First-principles data

Compound & Space group & System & Functional & Remark & Result & lab value \\
\hline
NaAgTe & P63/mmc & - & SevenNet-l3i5 (machine-learned potential) & - & energy of formation -0.53 eV per atom & - \\
Co2FeSi & Fm-3m & -3.6% strain along [001], no Poisson relaxation & r²SCAN & - & lowest optical phonon at the zone centre (negative if imaginary) 279.6 cm⁻¹ & - \\
BaMgCu2 & R-3m & - & r²SCAN & - & volume 24.8 Å³ per atom & - \\
Zn3MoO6 & R3 & - & GGA-PBEsol & - & bulk modulus 108 GPa & - \\
AlIn3N2PAs & P1 & -1% uniaxial strain along [001] & GGA-PBEsol & without LO-TO splitting & top optical phonon 652 cm⁻¹ & - \\
Hf3VAl2C2 & P3m1 & - & HSE & - & lowest optical phonon at the zone centre (negative if imaginary) 61.57 cm⁻¹ & - \\
LiAsF6 & Fm-3m & cell parameters taken from LiPF6 & WC & - & calculated band gap 5.84 eV & - \\
Zn3Mg & P6_3/mmc & cell parameters taken from Zn3Al & GGA-PBEsol & - & resistivity at 300 K 8.2 μΩ cm & - \\
Sr2FeTaO6 & Fm-3m & - & r²SCAN & not the ground state & highest zone-centre vibration of the computed cell 861.2 cm⁻¹; largest spin moment on one atom 4.077 μB & - \\
Y2AgF8 & C2/m & cell parameters taken from La2AgF8 & r2SCAN+rVV10 & - & calculated band gap 0.00 eV & - \\
TiMnRu2 & P4/mmm & - & RPA@PBEsol & doubtful: it includes the strain energy of another functional's geometry & energy of formation -0.44 eV per atom & - \\
SrCa2Te3 & P-3m1 & - & HSE & - & volume 34.1 Å³ per atom & - \\
Nb2RuNi & P4/mmm & - & BEEF-vdW & without LO-TO splitting & top optical phonon 246 cm⁻¹ & - \\
Mg4Cu2In & R-3m & - & PET-MAD-S 1.6 (machine-learned potential) & - & energy of formation -0.04 eV per atom & - \\
V2Ni & Fmmm & +2% equibiaxial strain in (010) & optB86b-vdW & - & volume 12.4 Å³ per atom & - \\
VPd5Zn & P4/mmm & - & DFT-LDA & - & volume 14.5 Å³ per atom & - \\
SrTiF6 & Fm-3m & cell parameters taken from SrSnF6 & HSE12 & - & calculated smallest direct gap 7.671 eV & - \\
Cs2P2SO5 & Imm2 & - & r²SCAN & - & energy of formation -2.06 eV per atom & - \\
La2Ag4ZnIn3 & Amm2 & +2.25% shear deformation between [100] and [010] & HSE & - & energy relative to the unstrained cell 1.472 meV/atom; shear stress 0.823 GPa & - \\
VMoSi3Ge & Cm & +1.5% equibiaxial strain in (100) & GGA-PBEsol & - & lowest optical phonon at the zone centre (negative if imaginary) 177.4 cm⁻¹ & - \\
Sr4SeS2Te & Pmmm & - & GGA-PBEsol & without LO-TO splitting & top optical phonon 214 cm⁻¹ & - \\
V2Nb2CN & P3m1 & - & r²SCAN & without LO-TO splitting & top optical phonon 639 cm⁻¹ & - \\
B3N2P & Imm2 & - & r²SCAN & without LO-TO splitting & top optical phonon 1012 cm⁻¹ & - \\
ScInN2 & P3m1 & - & DFT-LDA & - & mean electron mass 0.22 electron masses & - \\
CaPdZn & Imma & - & r²SCAN & - & density 6.224 g/cm³; mean distance to the nearest neighbour 2.825 Å; lattice constant a 5.261 Å; lattice constant b 5.666 Å; lattice constant c 7.585 Å; mean distance from the Zn site to its 6 nearest neighbours 2.682 Å & - \\
rutile MoO2 & P4_2/mnm & - & HSE & doubtful: the cells may be in different spin or electronic states, so their differences needn't come from the stated change; without LO-TO splitting & top optical phonon 587 cm⁻¹ & MoO2 (monoclinic, P21/c): highest zone-centre phonon 740 cm⁻¹ (film, Raman spectroscopy) \\
Ge2STe3 & Cm & - & DFT-LDA & - & lowest optical phonon at the zone centre (negative if imaginary) 50.44 cm⁻¹ & - \\
Zr2RuHg & P4/mmm & - & r²SCAN & - & density 10.34 g/cm³; mean distance to the nearest neighbour 2.883 Å; lattice constant a 3.233 Å; lattice constant c 7.437 Å; mean distance from the Hg site to its 8 nearest neighbours 3.089 Å & - \\
ZrV5Ga2N2 & Amm2 & - & GGA-PBEsol & - & volume 12.4 Å³ per atom & - \\
W3Ge2Si4 & C222 & - & GGA-PBEsol & without LO-TO splitting & top optical phonon 411 cm⁻¹ & - \\
LiNbO3-type MgTiO3 & R3c & - & r2SCAN+D3(BJ) & - & hole mass (harmonic mean over directions) 1.957 m_e & - \\
GaSbSSe3 & P1 & - & GGA-PBEsol & - & lowest optical phonon at the zone centre (negative if imaginary) 28.90 cm⁻¹ & - \\